Computed values

Formula, Space group, Case, Theory, Remark, Result, measured
RhGaS, "Pmn2₁, #31", -, DFT-PBEsol, -, formation enthalpy -0.57 eV atom⁻¹, -
Ti₃S₂Se₄, "P3̄m1, #164", in the Ge₃S₂Se₄ lattice, hybrid DFT (HSE06), -, density of states N(E) averaged over approximately EF ± 0.2 eV 0.121 states/eV per atom, -
NbW, Cmmm, -, vdW-DF3-opt2, -, density of states N(E) averaged over approximately EF ± 0.2 eV 0.609 states/eV per atom; average band velocity magnitude at EF 7.701 10⁵ m/s; unscreened plasma energy averaged over polarisation directions 8.130 eV; ⟨ρλ⟩ (orientational average) 6.732 10⁻¹⁶ Ω m², -
Ca₂SnO₄, "Pbam, #55", -, MACE-MPA-0 (machine-learned potential), -, volume 13.5 Å³ per atom, volume 13.02 Å³/atom (diffraction)
Sc₂In₂YN₅, "R3m, #160", -, vdW-DF-cx, -, volume 12.5 Å³ per atom, -
Fe2RuCo3Ga6, C2/m, -, DFT-PBEsol, -, formation enthalpy -0.27 eV atom⁻¹, -
C₂HgN₂Te₂, "P2₁/c, #14", -, evGW@r2SCAN, -, computed min. direct gap 3.987 eV, -
Fe₃Cu₃Sb₂As, "P6̄, #174", -, r2SCAN+rVV10, not the ground state, formation enthalpy 0.24 eV atom⁻¹, -
MnFeIn2, Fm-3m, -, PET-OMat-S (machine-learned potential), -, lowest optical phonon frequency at Γ (imaginary shown as negative) 116.3 cm^-1, -
BiO₂, "C2/c, #15", -, DFT-PBEsol, -, ε∞ (isotropic average) 7.426; polarization-averaged long-wavelength refractive index 2.725, -
CrRu₂Ga, "Fm3̄m, #225", -, TM, -, magnetization M 0.30 μB/atom, -
AlBNP, "P3m1, #156", (0001) in-plane biaxial strain of -1.5%, GLLB-SC, -, computed bandgap energy 2.00 eV, -